According to DFT-r2SCAN, CaY2Ag2Al7 (space group R-3m) has a Ca 3d projected DOS at the Fermi level (states/eV per Ca atom) of 0.35, an Y 4d projected DOS at the Fermi level (states/eV per Y atom) of 0.90, an Ag 4d projected DOS at the Fermi level (states/eV per Ag atom) of 0.041 and an Al 3p projected DOS at the Fermi level (states/eV per Al atom) of 0.25.

At the DFT-r2SCAN level, AmRb2Te3O12 (space group R-3m) shows a calculated energy band gap of 1.23 eV.

At the DFT-r2SCAN level, MnFe3Ni6 (space group P21/m) shows a Bader volume averaged over Mn sites of 10.4 Å³, a Bader volume averaged over Fe sites of 10.6 Å³ and a Bader volume averaged over Ni sites of 11.7 Å³.

At the r²SCAN+U level, ilmenite NiTiO3 (space group R-3) shows a Bader volume averaged over Ni sites of 8.8 Å³, a Bader volume averaged over Ti sites of 6.9 Å³ and a Bader volume averaged over O sites of 11.7 Å³.

According to DFT-r2SCAN, CaLa6Rh4 (space group P1) has a mean Bader effective charge QB of Ca of 1.23 e, a mean Bader effective charge QB of La of 0.98 e and a mean Bader effective charge QB of Rh of -1.78 e.

According to DFT-r2SCAN, VW3Cr4 (space group P4/mmm) has a Fermi-level density of states g(EF) in the presence of SOC of 0.34 per eV per atom and a cohesive energy with SOC of 5.07 eV/atom.

At the DFT-r2SCAN level, AgCa2Sr (space group Pnma) shows a mean Bader effective charge QB of Sr of 1.07 e, a mean Bader effective charge QB of Ca of 0.88 e and a mean Bader effective charge QB of Ag of -2.83 e.

At the r²SCAN+rVV10 level, La3SiSb (space group Cmmm) shows a bare Drude plasma energy of 1.78 eV, a minimum unscreened ħω_p over polarizations of 1.08 eV, a ħω of the lowest plasmon of 13.20 eV, an absorptance averaged over the solar spectrum in the opaque limit of 51 %, a light transmittance τv of a 10 nm layer of 26 % and a width of the energy range where the principal components of Re ε differ in sign of 0.00 eV.

At the DFT-HSE06 level, Li2CdIrF8 (space group Cmmm) shows a max abs(m) in Ir atomic spheres of 0.53 Bohr magnetons.

At the DFT-r2SCAN level, MnB2H8 (space group I4_1/acd) shows a Néel temperature of 91 K, a magnetic transition temperature from mean-field theory (MFT) of 145 K and a Weiss temperature of -164 K.

At the r²SCAN+rVV10 level, Mg2CaRb3Br9 (space group P-3m1) shows a mean atomic volume of 31.5 Å3/atom.

According to DFT-r2SCAN, In3Pd12Zr (space group P4/mmm) has a formation energy per atom of -0.59 eV/atom.

According to DFT-r2SCAN, AgMn2Zr3 (space group P4/mmm) has a bare Drude plasma energy of 4.70 eV, a minimum unscreened ħω_p over polarizations of 4.20 eV, a ħω of the lowest plasmon of 13.97 eV, a negative of the ratio of the real to the imaginary part of the permittivity at 633 nm of 0.29, an absorptance averaged over the solar spectrum in the opaque limit of 40 % and a light transmittance τv of a 10 nm layer of 27 %.

According to DFT-r2SCAN, Sr3TeO6 (space group R-3) has a mean atomic volume of 16.2 Å3/atom. Measurements on Sr3TeO6 (P-1) find a volume of 14.36 Å³/atom (296 K, diffraction).

According to DFT-r2SCAN, Pt12CrHf3 (space group P4/mmm) has a Bader volume averaged over Hf sites of 11.3 Å³, a Bader volume averaged over Cr sites of 10.0 Å³ and a Bader volume averaged over Pt sites of 17.4 Å³.

At the r²SCAN+rVV10 level, OsCuCl6 (space group C2/m) shows a magnitude of ms(Cu) with SOC of 0.58 Bohr magnetons and a magnitude of ms(Os) with SOC of 1.02 Bohr magnetons.